Simulation summary

K2Pu3O10 (I4/mmm) by r²SCAN (remark: the magnetic order is undecided) -> magnetic moment 0.4 μB/atom
NaMnI4 (Cc) by r²SCAN -> magnetic moment 0.7 μB/atom
CoU2O6 (P321) by r2SCAN+U -> maximum local magnetic moment 2.61 μB, Js 0.10 T, energy of the lowest non-ferromagnetic order relative to the ferromagnetic state -5 meV per magnetic atom
HfMnH7 (R3m) by r²SCAN -> V/N 7 Å³ per atom
Sb2O3 (antimony trioxide) (Pnn2) by PBE -> ΔHf -1.2 eV per atom; vs expt.: Sb2O3 (cubic, Fd-3m): formation enthalpy -708.8 kJ/mol (298 K)
BiTeCl (Amm2) by HSE06 -> calculated direct gap Eg^dir 0.48 eV; vs expt.: BiTeCl (P63mc): band gap 0.77 eV (an absorption edge that doping may raise slightly, at 5 K, by infrared transmission, on thin flakes)
SrB8O7N4 (P1) by r²SCAN -> ΔHf -2.2 eV per atom
ScFe6Pt6 (C2/m) by r²SCAN -> maximum local magnetic moment 3.29 μB, Js 1.28 T, magnitude of the spin polarisation of the Fermi-level density of states 25 %, energy of the lowest non-ferromagnetic order relative to the ferromagnetic state 49 meV per magnetic atom
hexagonal vanadium disilicide by PBEsol, at 300 K with vibrations -> finite-temperature volume V at 300 K (DFT-PBEsol, vibrations included) 12.57 Å³ per atom; vs expt.: volume 12.82 Å³/atom (diffraction)
ErAlO3 (erbium aluminate) (Cmcm) by r²SCAN -> ΔHf -3.6 eV per atom
O3-sodium chromite, ion: Na, by: vacancy by the learned potential PET-OMat (on structures that it relaxed and DFT didn't) -> vacancy-mediated Na migration barrier (MLIP) 0.97 eV
Ba2TiSnN4 (P4/nmm) by r²SCAN -> V/N 17 Å³ per atom
KMo2Br7 (Cmcm) by r2SCAN+rVV10 -> V/N 30 Å³ per atom
Cs3Bi2Br9 (cesium bismuth bromide) (R3m) by r2SCAN+rVV10 -> V/N 37 Å³ per atom; vs expt.: Cs3Bi2Br9 (P-3m1): volume 38.79 Å³/atom (diffraction)
K2HgTe (Fm-3m) by r2SCAN+rVV10 -> magnetic moment 0.0 μB/atom
Cd5S4Cl2 (Cm) by DD-RSH-CAM with spin-orbit coupling -> calculated smallest vertical gap relative to the band gap Eg, both from DD-RSH-CAM 0.00 eV